First-principles data

Crystal; Space group; Case; Method; Calculated band gap [eV]; experiment
PbRuO3; P21/m; at 6 GPa; HSE06+D3; 0.87; -
SnGe2SiO8; Cmmm; +0.8% uniaxial strain along [010]; LDA; 1.78; -
Ti2Si2MoC5; P3m1; 25% unlike-species pairs, P3m1 ordering; HSE06; 0.00; -
HgCd3S3Te; P3m1; fixed HgZn3S3Te cell; HSE06; 0.35; -
CrSi2-type TaGe2; -; -; r²SCAN+SOC; 0.00; band gap = 0 eV (C40, a metal, no gap)
TiW4Si3C8; P3m1; -; HSE06; 0.00; -
orthorhombic AgAlO2; -; (001) biaxial strain, ε∥ = +1%, ε⊥ = 0; HSE06; 2.37; unstrained AgAlO2 (Pna21): band gap = 2.83 eV
CsI3; R-3m; -; DD-r²SCANH; 4.26; CsI3 (Pnma): band gap = 1.79 eV (single crystal)
YRu2Hg3; P6/mmm; -; HSE06; 0.00; -
C8H8O2S2; P-1; -; optB88-vdW; 1.24; -
SnSb2Te4; R-3m; at 6 GPa; rev-vdW-DF2; 0.00; -
Li2HgSiSe4; Ama2; -; HSE06; 2.05; -